First-principles data

r2SCAN meta-GGA predicts that cubic NbPt3 in #221 has a lowest zone-center optical phonon frequency (negative if imaginary) of 100.8 cm-1.
DFT (PBEsol) predicts that tetragonal AgLi2PS4 in #121 has a directional harmonic mean hole mass ⟨1/mh*⟩⁻¹ of 1.058 mₑ, a modulus of rigidity (Hill average) of 14.33 GPa, a Hill-averaged Young's modulus of 38.69 GPa, an elastic tensor component C11 of 62.50 GPa and an elastic tensor component C12 of 42.42 GPa.
Experiment gives MgO2 (Pa-3) a cohesive energy of 303.6 kcal/mol (single crystal, atomization enthalpy at 298.15 K). AFQMC predicts that MgO2 in Cmcm has an energy of cohesion of 4.012 eV/atom.
PET-OMat-S (machine-learned potential) predicts that monoclinic InAl2NSb2 in #8 has an atomic volume of 23.7 Å^3/atom.
In the lab, ScNbO4 (P2/c) shows an optical gap of 4.8 eV (from a fit with excitons, not a Tauc plot, at room temperature, by diffuse reflectance, on a powder). DSH predicts that monoclinic ScNbO4 in #12 (under biaxial strain of +2.4% in the (001) plane, other dimensions fixed) has a calculated VBM–CBM gap of 6.11 eV.
DFT (PBEsol) predicts that c-BP (uniaxially strained by -1.2% along [001]) has an E(ε) − E(0) of 1.638 meV atom⁻¹ and an axial stress under uniaxial loading (tensile positive) of -3.759 GPa.
DFT (PBEsol) predicts that cubic SiGe in #199 (fixed SiSn cell) (remark: doubtful) has an e-ph coupling constant of 0.118 and an electron mean free path at room temperature of 26.65 nm.
r2SCAN meta-GGA predicts that orthorhombic Ti3Au in #63 (fixed Ti3Rh cell) has a near-Fermi-level density of states (DOS, window half-width ≈ 0.2 eV) of 1.013 states/eV per atom.